Computed values

formula & space group & system & method & result & observed \\
\hline
Ga27AsN26 & F-43m & interstitial H & the study of a defect (r2SCAN, against HSE06's band edges) & defect's formation energy in mid-gap, under the growth that favours it 1.70 eV & - \\
triclinic LiCrF6 & P-1 & (001) surface plane & r2SCAN+U+rVV10 & ionization potential 8.97 eV & - \\
cubic Sr3SbO & Pm-3m & - & r2SCAN & formation energy -1.72 eV/atom & - \\
cubic Rb8PdI6 & Pm-3m & (110) surface plane & r2SCAN+rVV10 & surface energy 0.20 J/m2 & - \\
3R-WS2 & R3m & - & DD-r2SCANH with spin-orbit coupling & excess of the least direct gap over the band gap by DD-r2SCANH 0.58 eV & - \\
hexagonal Rb2Si4O9 & P63/m & - & r2SCAN & magnetic moment 0.00 μB/atom & - \\
defect chalcopyrite CdAl2Se4 & I-4 & - & HSE06 & theoretical least direct gap 3.13 eV; theoretical band gap with spin-orbit coupling 2.99 eV & band gap = 3.07 eV (single crystal, 85 K, transmittance and reflectance), band gap = 3.08 eV (13 K, optical energy gap) \\
BaNbCN & Cmce & - & r2SCAN & magnetic moment 0.00 μB/atom & - \\